Calculated properties

## Zr3Cl4F2, sheet, +0.75% uniaxial strain in its plane, at right angles to a shortest lattice vector
HSE06@PBE results
calculated band gap: 1.69 eV

## rhombohedral ordered Sn0.2Ge0.8 (R3m)
GGA-PBE results
calculated band gap: 0.00 eV

## monoclinic ordered Ga0.75Al0.25N (Cm), uniaxial [001] strain of +2.4%, laterally clamped
HSE06@PBE results
calculated band gap: 3.50 eV
experimental value: Ga0.75Al0.25N (alloy): optical gap 4.2 eV (film, nanostructure, 10 K, approximate absorption edge, waveguide layer in GaN quantum dot heterostructure, photoluminescence excitation)

## rhombohedral ordered InAl0.5Ga0.5S3 (R3)
r²SCAN results
calculated band gap: 1.21 eV

## beta-Ag3VO4
r²SCAN results
calculated band gap: 0.86 eV

## hemimorphite (H2Zn2SiO5)
revTPSS results
calculated band gap: 3.43 eV

## rhombohedral CaY2CrO6 (R-3), -3% (0001) biaxial strain
r²SCAN results
remark: doubtful: the cells may be in different spin or electronic states, so their differences needn't come from the stated change
calculated band gap: 0.40 eV

## Bi2Te (P-3m1)
PBE+D3(BJ) results
calculated band gap: 0.00 eV

## monoclinic ordered Sn0.25Ge0.5Si0.25O2 (C2/m), uniaxially strained by +0.5% along [001]
HSE06@PBE results
calculated band gap: 3.71 eV

## InAlO3 (I4/mcm)
HSEsol results
calculated band gap: 2.10 eV

## rhombohedral ordered Ga1.5Al0.5O3 (R3), +2% (0001) biaxial strain, out-of-plane dimension fixed
HSE06@PBE results
calculated band gap: 4.17 eV
experimental value: Ga1.5Al0.5O3 (alloy, monoclinic beta, C2/m): band gap 5.15 eV (film, XPS energy loss onset)

## Sn3SeTe2 (P-3m1)
PBE0 results
remark: doubtful: the step to a band edge, which was taken from another method's bands, may not hold here
calculated band gap: 0.33 eV

## tetragonal RbFeBr4 (P4/mmm)
HSE results
calculated band gap: 1.80 eV

## SiGe (Cm)
GGA-PBE results
calculated band gap: 0.27 eV
experimental value: Si0.5Ge0.5 (alloy, amorphous): optical gap 1.45 eV (film, hydrogenated a-Si,Ge:H, about 50 at.% Ge, glow discharge, Tauc plot)

## trigonal YAlN2 (P3m1)
RPBE results
calculated band gap: 1.76 eV

## tetragonal HfSiC2 (P-4m2), at the lattice parameters of MoSiC2
r²SCAN results
calculated band gap: 0.00 eV